First-principles data

r2SCAN run on Rb8Li8Mg7FeO16 (space group Cm) (remark: the magnetic order is undecided) finished: total magnetic moment per atom = 0.10 μ_B/atom
r2SCAN+rVV10 run on monoclinic InPb₃Bi (space group P2₁/m, No. 11) finished: ΔHf = 0.03 eV atom⁻¹
HSE06 run on orthorhombic barium digermanide (BaGe₂) (space group Pnma, No. 62) finished: atomic volume = 30.6 Å3/atom; vs expt.: BaGe2 (I41/amd): volume 27.93 Å³/atom (diffraction)
r2SCAN+rVV10 run on cubic perovskite lanthanum titanium trioxide, (100) surface finished: workfunction = 2.36 eV
r2SCAN run on ThFe3Al2 (space group P6/mmm), (11-20) surface finished: E_surf = 1.79 J m-2
r2SCAN run on cubic CaMgCu₄ (space group F4̄3m, No. 216) finished: theoretical density = 5.70 g/cm^3, formation energy ΔEcp relative to the most competing phases = 0 meV/atom, cohesion energy = 3.35 eV atom⁻¹, DOS at EF = 0.55 per eV per atom
RPBE run on tetragonal Mg₂Zr₂Ti (space group I4/mmm, No. 139), (001) surface finished: DFT-RPBE adsorption energy E_ads of C = 2.11 eV
G₀W₀@r2SCAN, with the vacuum from r2SCAN run on monoclinic strontium orthosilicate, (001) surface, atoms: as cut finished: G0W0 ionization potential = 5.73 eV, G0W0 electron affinity = -1.77 eV